HSE06 run on Ni₃Hf₃Sb₄ [I4̄3d, cubic] finished: HSE06 BTE lattice thermal conductivity κ_L in the best-conducting direction at 300 K = 3.30 W/m-K
r2SCAN run on Ti₃ScN₄ [Pm3̄m, cubic] finished: lowest principal value of ρ_e-ph at 300 K from r2SCAN with any correction for spin-orbit interaction = 18.78 uOhm cm
r2SCAN run on AgTe2 [Pa-3] finished: atomic volume = 29 Å3/atom
HSE06 run on Ga₄CdSb₄Se [Cm, monoclinic] finished: calculated smallest direct gap = 0.77 eV
r2SCAN+rVV10 run on La3Au2N [Cmcm] finished: heat of formation = -1.1 eV per atom
r2SCAN run on chalcopyrite-type LiPN₂ finished: magnetization M = 0.0 Bohr magnetons per atom
r2SCAN+rVV10 run on Sc5S7 [C2/m] finished: heat of formation = -2.2 eV per atom
vdW-DF3-opt2 run on Y4N3 [R-3m] finished: magnetization M = 0.0 Bohr magnetons per atom
r2SCAN run on Pt₂Ho₅Te₂ [Cmcm, orthorhombic], temperature: 300 finished: four-phonon contribution to the total scattering rate of heat-carrying phonons at 300 K (r2SCAN) = 13 %, Λ_50 at 300 K (phonon BTE, r2SCAN) = 2.2 nm
r2SCAN run on TaCuO₃ [R3̄c, rhombohedral] finished: density ρ = 8.83 g/cc, signed distance to the hull of all other phases (positive above) = 84 meV/atom, cohesive energy of the solid = 6.31 eV per atom
r2SCAN run on ordered Mg₀.₈Hg₀.₂S [R3m, rhombohedral], (112̄3)-oriented surface finished: surface energy σ = 0.7 J/m2
r2SCAN+U run on BaCoPO₄F [P2₁2₁2₁, orthorhombic] finished: largest atomic magnetic moment = 2.58 Bohr magnetons, J_s = 0.00 T, energy gain of the FM state over the most stable alternative spin configuration = -4 meV per magnetic atom
r2SCAN run on Fe₃TbB₂ [P6/mmm, hexagonal] finished: atomic volume = 12 Å3/atom
DD-r2SCANH with spin-orbit coupling run on Ba4BiAsO [I4mm] finished: lowest direct band-to-band transition energy minus band gap in DD-r2SCANH = 0.00 eV
r2SCAN run on RhLaP [I4₁md, tetragonal] finished: magnetization M = 0.0 Bohr magnetons per atom
TASK run on zincblende ZnTe finished: calculated VBM–CBM gap = 2.5 eV; vs measured: band gap = 2.39 eV (2 K)
r2SCAN+rVV10, from the Fermi surface run on Pd₂Ta₃ [R3̄m, rhombohedral] finished: average plasma frequency = 5.76 eV
MPB, on r2SCAN with the gap of G₀W₀@r2SCAN run on Al₂Zn₃Te₆ [C2, monoclinic], gap: G0W0, wavelength: 532, height: 106 finished: minimum pitch between two waveguides at 532 nm = 489 nm
r2SCAN+rVV10 run on Pr2TeS [R3m] finished: density ρ = 6.49 g/cc, signed distance to the hull of all other phases (positive above) = -8 meV/atom, electronic density of states at the Fermi level N(E_F) = 0.09 per eV per atom
r2SCAN run on NiZr₄Sb [P4/mcc, tetragonal], nonmagnetic calculation finished: K_0 = 116 GPa
r2SCAN run on FeSi [Pm3̄m, cubic] finished: attenuation length at a wavelength of 30.4 nm from time-dependent DFT = 26.5 nm, attenuation length at a wavelength of 58.4 nm from time-dependent DFT = 7.1 nm, TDDFT reflectance at 30.4 nm = 0.80 %, TDDFT reflectance at 58.4 nm = 36.0 %
r2SCAN run on Ga2GeO4 [Ama2] finished: density ρ = 4.45 g/cc, signed distance to the hull of all other phases (positive above) = 124 meV/atom, cohesive energy of the solid = 4.75 eV per atom
r2SCAN run on Zn2SiO4 [I-42d] finished: magnetization M = 0.0 Bohr magnetons per atom
DD-RSH-CAM run on MgNiF6 [Fm-3m] finished: calculated DD-RSH-CAM minimum direct gap minus fundamental gap = 0.00 eV
r2SCAN run on HgPo [Fm-3m], (111) surface (remark: perhaps lowered by a distortion) finished: surface energy σ = 0.2 J/m2
HSE06 run on InLiNa₂P₂ [Ibam, orthorhombic] finished: static dielectric constant ε_0 = 19
r2SCAN run on PdTe5 [P2/m] finished: ω_p,mid/ω_p,max (principal values) = 0.94, solar absorptance of a flat surface = 23 %, visible light transmittance of a film 10 nm thick = 22 %, −ε_1/ε_2 at 633 nm = 1.05, R at 633 nm = 78 %, reflectance difference between polarizations at 633 nm = 19 points
Boltzmann equation in PET-MAD, on a structure that the potential relaxed and DFT didn't run on MgGaAlSe4 [I-4], temperature: 300 finished: Tr(κ_L)/3 at 300 K (BTE, ML interatomic potential) = 8.44 W/m-K, BTE-calculated κ_latt in the direction of easiest heat flow at 300 K (ML interatomic potential) = 10.17 W/m-K, lowest directional lattice thermal conductivity at 300 K from the Boltzmann transport equation with a machine-learning interatomic potential = 7.57 W/m-K, κ_L anisotropy (max/min) at 300 K from the phonon BTE with an ML potential = 1.34, isotopically pure mean κ_L at 300 K (MLIP, BTE) = 8.73 W/m-K, MLIP-BTE average phonon linewidth normalized by frequency at 300 K = 0.80 %
HSE06 run on YBiO3 [R3c] finished: magnetization M = 0.0 Bohr magnetons per atom
r2SCAN run on wurtzite MgTe [P6₃mc, hexagonal] finished: atomic volume = 34 Å3/atom; vs measured: volume = 32.42 Å³/atom (diffraction)
r2SCAN run on ZnBeSi₂As₄ [I4̄, tetragonal] finished: κ_lat along the a axis at 300 K from the phonon Boltzmann equation in r2SCAN = 40.39 W/m-K, phonon thermal conductivity along b at 300 K from r²SCAN Boltzmann transport calculations = 40.39 W/m-K, κ_L along c at 300 K (r2SCAN-BTE) = 36.21 W/m-K, Λ_50 at 300 K (phonon BTE, r2SCAN) = 418.8 nm, average LTC at 300 K excluding isotope scattering, from r2SCAN Boltzmann transport calculations = 40.81 W/m-K, four-phonon scattering fraction for heat-carrying modes at 300 K from the Boltzmann transport equation with r2SCAN = 8.0 %
r2SCAN run on ZnY₄S₂ [Cmcm, orthorhombic] finished: line resistivity at 8 nm linewidth and 300 K (square cross-section, r2SCAN) = 73.7 uOhm cm